Calculated properties

δ2-molybdenum mononitride by PET-MAD-S 1.6 (machine-learned potential) (remark: without LO-TO splitting) => maximum zone-center phonon frequency (no LO-TO splitting) 634 cm-1
marcasite iron disulphide (#58), +3% (001) biaxial strain, out-of-plane dimension fixed by DFT-PBE (remark: without LO-TO splitting) => maximum zone-center phonon frequency (no LO-TO splitting) 411 cm-1; vs measured: unstrained FeS2 (Pnnm): highest zone-centre phonon 455 cm⁻¹ (Raman scattering)
PtHfS4 (#10), uniaxial strain ∥ [001]: -3% by PBE+D3(BJ) (remark: without LO-TO splitting) => maximum zone-center phonon frequency (no LO-TO splitting) 353 cm-1
AgNi (#166), at a pressure of 1.5 GPa by EAM (force field) (remark: without LO-TO splitting) => maximum zone-center phonon frequency (no LO-TO splitting) 231 cm-1
Rb2NiTe2 (Immm) by AM05 (remark: without LO-TO splitting) => maximum zone-center phonon frequency (no LO-TO splitting) 256 cm-1
AlSc4N5 (#166) by PET-OMAD-S (machine-learned potential) (remark: without LO-TO splitting) => maximum zone-center phonon frequency (no LO-TO splitting) 680 cm-1
SnCdCu2O4 (#12) by MACE-MPA-0+D3(BJ) (machine-learned potential) (remark: without LO-TO splitting) => maximum zone-center phonon frequency (no LO-TO splitting) 603 cm-1
Ti2WNbO8 (#10) by PET-OMAD-S (machine-learned potential) (remark: without LO-TO splitting) => maximum zone-center phonon frequency (no LO-TO splitting) 686 cm-1
CsMgF3 (Pm-3m), +1.6% biaxial strain in the (001) plane by DFT-PBEsol (remark: without LO-TO splitting) => maximum zone-center phonon frequency (no LO-TO splitting) 349 cm-1
NbTaAl2Sr4O12 (#139) by MACE-MPA-0 (machine-learned potential) (remark: without LO-TO splitting) => maximum zone-center phonon frequency (no LO-TO splitting) 938 cm-1
CdPbSe2 (#187) by DFT (LDA) (remark: without LO-TO splitting) => maximum zone-center phonon frequency (no LO-TO splitting) 224 cm-1
Al2CuTi (#123) by MACE-MPA-0 (machine-learned potential) (remark: without LO-TO splitting) => maximum zone-center phonon frequency (no LO-TO splitting) 339 cm-1
AlScB2N4 (#156) by DFT-PBEsol (remark: without LO-TO splitting) => maximum zone-center phonon frequency (no LO-TO splitting) 1145 cm-1
Fe2NF (R-3m) by MACE-MPA-0 (machine-learned potential) (remark: without LO-TO splitting) => maximum zone-center phonon frequency (no LO-TO splitting) 438 cm-1
SiGe (#156) by GFN1-xTB (tight binding) (remark: without LO-TO splitting) => maximum zone-center phonon frequency (no LO-TO splitting) 437 cm-1; vs measured: Si0.5Ge0.5 (diamond-type random alloy, Fd-3m): highest zone-centre phonon 490 cm⁻¹ (film, 300 K, Raman scattering)
Si3Sb4 (P31c) by PET-OMat-S (machine-learned potential) (remark: without LO-TO splitting) => maximum zone-center phonon frequency (no LO-TO splitting) 331 cm-1
Ge3Si5 (Amm2) by DFT (LDA) (remark: without LO-TO splitting) => maximum zone-center phonon frequency (no LO-TO splitting) 483 cm-1
hexagonal lanthanum oxysulphide, ε_biax = -1.2% in the (11-20) plane by DFT-PBEsol (remark: without LO-TO splitting) => maximum zone-center phonon frequency (no LO-TO splitting) 412 cm-1
rutile titania, at a pressure of 4.5 GPa by DFT-PBE (remark: without LO-TO splitting) => maximum zone-center phonon frequency (no LO-TO splitting) 798 cm-1; vs measured: TiO2 (rutile, P42/mnm) at ambient pressure: highest zone-centre phonon 24.78 THz (B2g mode, Raman scattering)
Al3NP2 (#156), ε_biax = -1.5% in the (0001) plane by DFT-PBE (remark: doubtful: the smearing may have much effect on the result; without LO-TO splitting) => maximum zone-center phonon frequency (no LO-TO splitting) 656 cm-1
ZnMg2O3 (#164), uniaxial strain ∥ [0001]: -1.5% by PBEsol+D3(BJ) (remark: without LO-TO splitting) => maximum zone-center phonon frequency (no LO-TO splitting) 632 cm-1
CdMgSTe (#156), ε_biax = +1% in the (0001) plane by PBE+D3(BJ) (remark: without LO-TO splitting) => maximum zone-center phonon frequency (no LO-TO splitting) 354 cm-1
bismuth iodide (BiI3), two-dimensional structure by DFT-PBEsol (remark: without LO-TO splitting) => maximum zone-center phonon frequency (no LO-TO splitting) 156 cm-1
Mo2W2S5Se3 (#156) by r2SCAN+D3(BJ) (remark: without LO-TO splitting) => maximum zone-center phonon frequency (no LO-TO splitting) 450 cm-1
AuPd6Al (#123) by EAM (force field) (remark: without LO-TO splitting) => maximum zone-center phonon frequency (no LO-TO splitting) 269 cm-1
BiTl2Rb (#225), in the KTl2Bi lattice by DFT-PBEsol (remark: without LO-TO splitting) => maximum zone-center phonon frequency (no LO-TO splitting) 102 cm-1
SnBaAg2S4 (#12) by PET-OMat-S (machine-learned potential) (remark: without LO-TO splitting) => maximum zone-center phonon frequency (no LO-TO splitting) 248 cm-1
chalcopyrite copper aluminum telluride, uniaxial strain ∥ [110]: -1.2% by SevenNet-l3i5 (machine-learned potential) (remark: without LO-TO splitting) => maximum zone-center phonon frequency (no LO-TO splitting) 312 cm-1
HfWCr2N4 (#156) by MACE-MPA-0 (machine-learned potential) (remark: without LO-TO splitting) => maximum zone-center phonon frequency (no LO-TO splitting) 536 cm-1
Hg2SSe (#38) by DFT (LDA) (remark: doubtful: it relaxed to a cell whose proportions differ from the given one's by over 8%; without LO-TO splitting) => maximum zone-center phonon frequency (no LO-TO splitting) 218 cm-1
CsCl-type iron monoaluminide, ε_biax = +1.6% in the (001) plane by DFT-PBE (remark: without LO-TO splitting) => maximum zone-center phonon frequency (no LO-TO splitting) 339 cm-1
chalcopyrite-type zinc tin antimonide, at a pressure of 4 GPa by DFT-PBEsol (remark: without LO-TO splitting) => maximum zone-center phonon frequency (no LO-TO splitting) 232 cm-1